[RPBE] fluorite-type CoSi2 (space group Fm-3m), -1% uniaxial strain along [001]: DOS within ~0.2 eV of E_F = 0.356 states/eV per atom, Fermi velocity averaged over the Fermi surface = 7.267 10⁵ m/s, direction-averaged Drude plasma frequency = 6.279 eV, Drude plasma frequency for light polarized in the basal plane = 6.311 eV, Drude plasma frequency for light polarized along c = 6.214 eV, direction-averaged ρλ = 9.451 10⁻¹⁶ Ω m² [lab value: unstrained CoSi2 (Fm-3m): plasma energy = 5.8 eV (optical)]
[rev-vdW-DF2] BInN2 (space group I-42d): mean atomic volume = 9.8 Å³ per atom
[r²SCAN] rock-salt ScAs, +1.2% equibiaxial strain in (001): lowest ω_opt(Γ) (< 0 if imaginary) = 216.1 1/cm, basal-plane resistivity due to electron-phonon scattering at 300 K = 20.26 micro-ohm cm, e-ph resistivity at 300 K (I ∥ c) = 18.32 micro-ohm cm, dimensionless electron–phonon coupling λ_el-ph = 0.102, mean free path l_e of conduction electrons at 300 K = 29.58 nm [lab value: unstrained ScAs (Fm-3m): resistivity = 219 μΩ cm (powder, 300 K, four-lead)]
[GGA-PBE] wurtzite ZnS (space group #186), -0.8% equibiaxial strain in (0001): strain energy E_s = 1.187 meV atom⁻¹, average in-plane stress (tensile positive) = -1.162 GPa
[PBE+D3(BJ)] Al (space group #225), -0.5% equibiaxial strain in (110) (remark: doubtful: the k-mesh, or the interpolation on it, may be too coarse): strain energy E_s = 0.137 meV atom⁻¹, average in-plane stress (tensile positive) = -0.513 GPa
[GGA-PBEsol] Nb2MoCN2 (space group #187) (remark: without LO-TO splitting): highest-frequency Γ mode without LO–TO splitting = 694 1/cm
[vdW-DF2] K2CdCl4 (space group #139) (remark: without LO-TO splitting): highest-frequency Γ mode without LO–TO splitting = 244 1/cm
[PET-OMAD-S (machine-learned potential)] ordered Cd0.5Zn0.5S (space group #115): mean atomic volume = 21.8 Å³ per atom
[GGA-PBEsol] CrB-type ScSi (remark: doubtful): Fermi velocity averaged over the Fermi surface = 4.251 10⁵ m/s
[GGA-PBE] fcc Cu, +0.8% equibiaxial strain in (001): bulk resistivity × MFP, basal plane = 6.758 10⁻¹⁶ Ω m², ρ_0λ along c = 6.824 10⁻¹⁶ Ω m², strain energy E_s = 0.139 meV atom⁻¹, average in-plane stress (tensile positive) = 0.564 GPa
[LDA] TaNb (space group P4/nmm): DOS within ~0.2 eV of E_F = 1.347 states/eV per atom, Fermi velocity averaged over the Fermi surface = 5.205 10⁵ m/s
[r²SCAN] B2 RuGa (space group #221), at 3 GPa: electrical resistivity at 300 K = 9.7 micro-ohm cm
[GGA-PBEsol] GaBPSb (space group #156): v_t (polycrystal) = 3.575 km/s, Debye characteristic temperature from elastic data = 441.0 K
[SCAN] wurtzite ZnO (space group P63mc): calculated minimum direct band gap = 1.166 eV [lab value: band gap = 3.37 eV (wurtzite)]
[PET-OMAD-S (machine-learned potential)] bcc Li, +0.8% equibiaxial strain in (001): mean atomic volume = 20.3 Å³ per atom [lab value: unstrained Li (Im-3m): volume = 21.63 Å³/atom (293 K, diffraction)]
[GGA-PBE] SnPb2S2Se (space group #139): enthalpy of formation = -0.50 eV/atom
[r²SCAN] hcp Zn (space group P63/mmc), -2.4% biaxial strain in the (0001) plane: ρ_0λ along c = 8.790 10⁻¹⁶ Ω m², average in-plane stress (tensile positive) = 0.774 GPa
[LDA] TiTaGe2 (space group #166) (remark: doubtful: it includes the strain energy of another functional's geometry): enthalpy of formation = -0.29 eV/atom
[r²SCAN] SiO2 (space group #9), at 3 GPa: first-shell O bond distance (max.) = 1.620 Å, relative volume change = -10.98 %
[GGA-PBE] L12 ScPt3 (space group Pm-3m): mean atomic volume = 16.0 Å³ per atom [lab value: volume = 15.45 Å³/atom (diffraction)]
[GGA-PBE] Ru3Ag (space group P4/mmm): enthalpy of formation = 0.36 eV/atom
[r²SCAN] AuBiIn (space group #216): DOS within ~0.2 eV of E_F = 0.578 states/eV per atom, Fermi velocity averaged over the Fermi surface = 8.333 10⁵ m/s
[GGA-PBEsol] Zr2MoN (space group P63/mmc): DOS within ~0.2 eV of E_F = 1.008 states/eV per atom
[revTPSS] NaBr (space group #225), at the lattice parameters of NaCl: effective mass of electrons = 0.30 m_0
[GGA-PBEsol] RuOsSi2 (space group #123): longitudinal sound velocity v_l (polycrystalline) = 6.378 km/s, v_t (polycrystal) = 3.345 km/s, Debye characteristic temperature from elastic data = 479.7 K
[GGA-PBEsol] anhydrite (CaSO4) (space group #63): enthalpy of formation = -2.34 eV/atom [lab value: formation enthalpy = -1434.5 kJ/mol, or -2.4779 eV/atom (298 K, anhydrous)]
[GGA-PBEsol] ScAlNAs (space group P3m1), on the lattice of GaAlNAs: nearest-neighbor distance averaged over all atoms = 2.039 Å, mean Sc-site bond distance (CN = 3) = 2.093 Å
[GGA-PBEsol] D022-TiGa3 (space group I4/mmm), +1% biaxial strain in the (001) plane, other dimensions held: DOS within ~0.2 eV of E_F = 0.376 states/eV per atom, Fermi velocity averaged over the Fermi surface = 5.335 10⁵ m/s, direction-averaged Drude plasma frequency = 4.551 eV, Drude plasma frequency for light polarized in the basal plane = 4.709 eV, Drude plasma frequency for light polarized along c = 4.218 eV, direction-averaged ρλ = 14.41 10⁻¹⁶ Ω m²
[GGA-PBEsol] YScGa2N4 (space group #99), at the lattice parameters of YScIn2N4 (remark: doubtful: the gap is so narrow that the bands may be inverted): effective mass of electrons = 0.12 m_0
[GGA-PBEsol] TaNi2 (space group I4/mmm), -1% uniaxial strain along [110]: average transverse strain = 0.240 %
[GGA-PBEsol] tetragonal PbTiO3 (remark: without LO-TO splitting): highest-frequency Γ mode without LO–TO splitting = 653 1/cm [lab value: highest zone-centre phonon = 794 cm⁻¹ (tetragonal, single crystal, A1(LO3) mode, Raman)]
[rev-vdW-DF2] ordered GeS0.5Te0.5 (space group #160), +1% equibiaxial strain in (0001): Voigt–Reuss–Hill shear modulus = 14.79 GPa, Young's modulus (Voigt–Reuss–Hill average) = 39.31 GPa, elastic modulus C11 = 94.65 GPa, elastic modulus C12 = 26.28 GPa, elastic modulus C13 = 22.74 GPa